TiTaZn2 (space group P4/mmm) was studied in DFT (PBEsol), where its longitudinal speed of sound in a polycrystal equals 4.947 km/s, its transverse speed of sound in a polycrystal equals 2.676 km/s and its elastic Debye temperature equals 359.4 K. Within MACE-MPA-0 (machine-learned potential), InBiSe4 (space group P2/c) (remark: without LO-TO splitting) is found to have a top optical phonon of 231 cm⁻¹. Within DFT-LDA, Zr2TaB6 (space group P6/mmm) (remark: doubtful: it includes the strain energy of another functional's geometry) is found to have an energy of formation of -1.0 eV per atom. B4PAsSb2 (space group Amm2) (-0.75% biaxial strain in the (010) plane) was studied in vdW-DF3-opt2, where its volume equals 15 Å³ per atom. MgSbSe2I (space group C2/m) was studied in r2SCAN meta-GGA (remark: without LO-TO splitting), where its top optical phonon equals 260 cm⁻¹. SnGeO4 (space group Pmmm) (+4.5% uniaxial strain along [100]) was studied in LDA (VWN), where its computed band gap equals 0.6 eV. In experiments on unstrained GdVO4 (I41/a), the highest zone-centre phonon is 830 cm⁻¹ (Raman). Within CHGNet 0.3.0 (machine-learned potential), gadolinium vanadate (GdVO4) (space group P2/c) (on the lattice of GdTaO4) (remark: without LO-TO splitting) is found to have a top optical phonon of 790 cm⁻¹. AgGaSe2 (space group P-4m2) was studied in optB88-vdW (remark: doubtful: it includes the strain energy of another functional's geometry), where its energy relative to the I-42d structure equals 31.33 meV/atom. Within DFT-LDA, ZrSn (space group P4/mmm) (remark: doubtful) is found to have a mean Fermi velocity of 5.033 10⁵ m/s. Within DFT-LDA, ZrSi2O6 (space group C2/m) (remark: doubtful: it includes the strain energy of another functional's geometry) is found to have an energy of formation of -3.3 eV per atom. BiSbSiO5 (space group Cm) was studied in r2SCAN meta-GGA, where its hole mass (harmonic mean over directions) equals 2.944 m_e, its shear modulus (Hill average) equals 38.18 GPa, its Young's modulus (Hill average) equals 98.16 GPa, its highest zone-centre vibration of the computed cell equals 1044 cm⁻¹, its energy of mixing from Bi2SiO5 and Sb2SiO5 in the Cmc21 structure equals 4.376 meV/atom and its Poisson's ratio (Hill average) equals 0.285. Within HISS, CaMnF6 (space group R-3) (-4.5% uniaxial strain along [0001], other dimensions held) is found to have a computed band gap of 6.9 eV. Within rVV10, HgIn4As4Se (space group R3m) (remark: doubtful: it includes the strain energy of another functional's geometry) is found to have an energy of formation of -0.2 eV per atom. Within HISS, B19 TiPd (space group Pmma) is found to have a lowest optical phonon at the zone centre (negative if imaginary) of 78.80 cm⁻¹. MnFe2Ga (space group Fm-3m) was studied in HSE06 hybrid DFT (remark: not the ground state; doubtful), where its energy of formation equals 0.2 eV per atom. Within LDA+U, Mg2Zn3S5 (space group R3m) is found to have a computed band gap of 2.4 eV. ordered Si0.4375Ge0.5625 (space group P3m1) (+1.6% uniaxial strain along [0001]) was studied in HISS, where its volume equals 21 Å³ per atom. Within MACE-MPA-0 (machine-learned potential), NaAlSe2 (space group C2) (-2.4% uniaxial strain along [010]) is found to have an energy relative to the unstrained cell of 1.348 meV/atom and a uniaxial stress, positive in tension of -0.489 GPa. Within WC, SrLiN (space group I4mm) is found to have a volume of 16 Å³ per atom. LaAuSb (space group P3m1) was studied in HSE06 hybrid DFT (remark: without LO-TO splitting), where its top optical phonon equals 166 cm⁻¹. phi-AgIn2 (space group I4/mcm) (at 1 GPa) was studied in HISS, where its lowest optical phonon at the zone centre (negative if imaginary) equals 55.44 cm⁻¹. Within HSE06 hybrid DFT, HfVW2 (space group F-43m) is found to have an energy of formation of 0.1 eV per atom. Within MS0, BeCdGeO4 (space group I-4) is found to have a mean electron mass of 0.33 electron masses. Hf2TiMoN4 (space group P2/m) was studied in r²SCAN+SOC, where its energy of formation equals -1.5 eV per atom.